First-principles data

When ScAlP2 in P3m1 is calculated with DFT (PBEsol), the bulk modulus is 73 GPa. When Mo7N8W in #25 is calculated with MACE-MPA-0 (machine-learned potential), the bulk modulus is 415 GPa. When CN5Ti6 in #12 is calculated with DFT (PBEsol), the bulk modulus is 295 GPa. We ran MACE-MPA-0 (machine-learned potential) on Ba2TiMnO6 in P4/mmm (remark: not the ground state) and found that its bulk modulus is 150 GPa. We ran DFT (LDA) on MnS2Zn in #123 and found that its bulk modulus is 89 GPa. When Ge3N8Si3 in #159 is calculated with PET-OMat-S (machine-learned potential), the bulk modulus is 190 GPa. In the lab, CSi (F-43m) shows a bulk modulus of 221 GPa (zinc-blende (B3, 3C), powder, 300 K, in situ synchrotron XRD). We ran DFT (LDA) on 3C-CSi and found that its bulk modulus is 227 GPa. We ran PET-OMat-S (machine-learned potential) on FeGeMn2 in #40 and found that its bulk modulus is 127 GPa. When ZnTiO3 in C2/m is calculated with DFT (PBE), the bulk modulus is 129 GPa. We ran PET-MAD-S 1.6 (machine-learned potential) on Al5As3PSb in #8 and found that its bulk modulus is 65 GPa. When CoSiV in #216 is calculated with DFT (PBE), the bulk modulus is 193 GPa. When Zn2InGa3Te8 in C2 is calculated with PET-MAD-S 1.6 (machine-learned potential), the bulk modulus is 31 GPa.